Simulation summary

- In2Nb2Ti5B10 in P3m1: DFT-PBE volume per atom 11 Å^3/atom
- Sc2RuSi2 in C2/m: DFT-PBE volume per atom 17 Å^3/atom
- KB2PO6 in Cc: DFT (r2SCAN) volume per atom 11 Å^3/atom
- Ge2H3Cl2 in R3: r2SCAN+D4 volume per atom 20 Å^3/atom
- VPdO3 in Cmcm: DFT (r2SCAN) volume per atom 16 Å^3/atom
- FeMn2SbO6 in P21/c: r2SCAN+U volume per atom 11 Å^3/atom
- Pt3NaB2 in P6/mmm: DFT (r2SCAN) volume per atom 14 Å^3/atom
- Be4Ni2Zr in P42/mnm: DFT (r2SCAN) volume per atom 11 Å^3/atom
- Na2Se2 in P63/mmc: r2SCAN+rVV10 volume per atom 25 Å^3/atom
- Ru2ScSi in Fm-3m: DFT (r2SCAN) volume per atom 14 Å^3/atom
- ReHfBa2O6 in Fm-3m, spin-restricted: DFT (r2SCAN) volume per atom 14 Å^3/atom
- MnSbSe2Br in Pnma: r2SCAN+rVV10 volume per atom 25 Å^3/atom; vs measured: volume 25.57 Å³/atom (diffraction)
- CuSc2P2 in P63/mmc: DFT-PBE volume per atom 17 Å^3/atom
- Re5Os3Pd4 in R3m, no spin: DFT (r2SCAN) volume per atom 15 Å^3/atom
- BeBO3 in P2/c: DFT-PBE volume per atom 9 Å^3/atom
- Ru2Cd2O7 in Fd-3m: DFT (r2SCAN) volume per atom 12 Å^3/atom